First-principles data

Crystal  Space group  System  Method  Remark  Result  experimental value
Ir2Pt5Ge3Si5  R3m  on the lattice of Co2Pt5Ge3Si5  GAM  -  electronic density of states near the Fermi level (within about 0.4 eV) 0.514 states/eV per atom  -
Sr3Ga2O6  I4/mmm  -  MACE-MPA-0 (machine-learned potential)  -  Hill-averaged shear modulus GH 52.66 GPa; VRH-averaged elastic modulus E 136.4 GPa; C11 160.2 GPa; C12 122.1 GPa; C13 56.95 GPa; C33 206.1 GPa  -
Ni8CuAg  P4/m  -  DFT-HSE06  doubtful: it includes the strain energy of another functional's geometry  formation energy per atom 0.09 eV/atom  -
GaP  R-3m  -  DFT-PBEsol  doubtful  static dielectric constant ε0 13.8  GaP (zincblende, F-43m): static permittivity = 11 (300 K)
Ag4Tl4S6TeSe  P1  +2.4% strain applied along the [001] axis  SevenNet-0 (machine-learned potential)  -  E(ε) − E(0) 0.824 meV/atom; tension-positive uniaxial stress 0.376 GPa  -
Co2NiGa  P4/mmm  spiral order, spins rotating in 90° steps  DFT (LDA)  -  electronic density of states near the Fermi level (within about 0.4 eV) 1.470 states/eV per atom; maximum local spin moment 0.950 Bohr magnetons; energy relative to the state initialized with parallel spins 28.47 meV per Co atom  -
C7BrF4N  Pna21  at 2 GPa  r2SCAN+D3(BJ)  -  volume 12.4 Å³/atom  C7BrF4N (Pna21) at ambient pressure: volume = 14.34 Å³/atom (180 K, diffraction)
NiAu5In4  C2/m  -  DFT-PBEsol  -  lowest zone-centre optic mode frequency (negative when imaginary) 33.72 cm^-1  -
ZrNbS4  P2/m  -  optB88-vdW  -  electronic density of states near the Fermi level (within about 0.2 eV) 0.435 states/eV per atom  -
BaCu2Se2  Pnma  -  DFT-r2SCAN  -  lattice parameter a 9.588 Å; b-axis length 4.196 Å; unit-cell edge length c 10.79 Å; mass per unit volume 6.465 g/cm^3; average nearest-neighbor distance 2.612 Å; distance from copper to the closest atom in its first coordination shell 2.449 Å  a = 9.575, b = 4.202, c = 10.755 Å (295 K, powder XRD, on the paper's own axes)
TaRh2Al5  Cm  -  PET-OMAD-S (machine-learned potential)  -  lowest zone-centre optic mode frequency (negative when imaginary) 53.87 cm^-1  -
Pb7S5Se2  C2/m  under biaxial strain of +3% in the (001) plane  DFT-r2SCAN  -  volume 28.4 Å³/atom  -
D022 NbAl3  -  -  DFT-r2SCAN  -  lowest zone-centre optic mode frequency (negative when imaginary) 175.0 cm^-1  -
CuAl2-type Cr2B  -  under biaxial strain of +2% in the (001) plane  MS-PBEl  -  volume 9.4 Å³/atom  unstrained Cr2B (I4/mcm): volume = 9.67 Å³/atom (diffraction)
Zr4Ti3Al5V4  I4mm  -  DFT-PBEsol  -  formation energy per atom -0.19 eV/atom  -
In4Al3P5As2  R3m  at 6 GPa  DFT-HSE06  -  ΔV/V0 -6.786 %  -
BeZn5S4Te2  R3  -  r2SCAN0  -  computed energy gap 3.19 eV  -
Pd2AuBi4  R-3m  3 GPa  DFT-PBEsol  -  electronic density of states near the Fermi level (within about 0.2 eV) 0.380 states/eV per atom  -
SiC  P-4m2  -  MS-B86bl  -  volume 10.6 Å³/atom  SiC (R3m): volume = 10.34 Å³/atom (diffraction)
GeAs2Te4  R3m  R3m site ordering, fraction of unlike pairs = 30%  r2SCAN+rVV10  -  electronic density of states near the Fermi level (within about 0.4 eV) 0.151 states/eV per atom; energy relative to the R-3m ordering with 40% unlike pairs -3.659 meV/atom  -
1T-NbSe2  -  +2.4% strain applied along the [1-100] axis  MS-PBEl  -  electronic density of states near the Fermi level (within about 0.2 eV) 0.615 states/eV per atom; average vF 4.432 10⁵ m/s  -
Zr4TaN4  I4/m  under biaxial strain of +3% in the (001) plane  DFT-PBEsol  -  electronic density of states near the Fermi level (within about 0.2 eV) 0.399 states/eV per atom; E(ε) − E(0) 38.46 meV/atom; mean in-plane stress σ∥ (positive = tensile) 15.09 GPa  -
MnPt2Li  Fm-3m  -  WC  not the ground state  electronic density of states near the Fermi level (within about 0.2 eV) 0.380 states/eV per atom; average vF 3.725 10⁵ m/s; degree of spin polarisation around EF 37.21 %; maximum local spin moment 3.441 Bohr magnetons  -
Pt2PdFe9  P4/mmm  -  DFT-PBEsol  -  formation energy per atom 0.01 eV/atom  -
Hg2Mg5S4Se3  R3m  -  DFT-PBEsol  -  computed energy gap 0.33 eV  -
K2In2S3Te  C2  -  DFT-r2SCAN  -  volume 32.0 Å³/atom  -
LaY2B6  R-3m  under biaxial strain of +3% in the (0001) plane  MS2  -  electronic density of states near the Fermi level (within about 0.2 eV) 0.393 states/eV per atom  -
Ba2FePbO6  Fm-3m  3 GPa  LAK  not the ground state  magnetization M 0.40 μB per atom  -
V3Pt5  Cmmm  -  SevenNet-0 (machine-learned potential)  -  volume 14.6 Å³/atom  -
ZrMn2P2  I4/mmm  -  DFT-PBEsol  -  computed energy gap 0.00 eV  -
AlB2-type ScB2  P6/mmm  -  MACE-MPA-0 (machine-learned potential)  -  volume 10.0 Å³/atom  volume = 10.08 Å³/atom (diffraction)
MgSc2S4  Fd-3m  +3% strain applied along the [001] axis  DFT-PBEsol  -  volume 21.3 Å³/atom  unstrained MgSc2S4 (Fd-3m): volume = 21.43 Å³/atom (diffraction)